LiVS2 in R-3m was studied in r²SCAN, where its average volume per atom equals 15.9 Å³/atom. When LiVS2 (P-3m1) is measured, the volume is 15.19 Å³/atom (diffraction).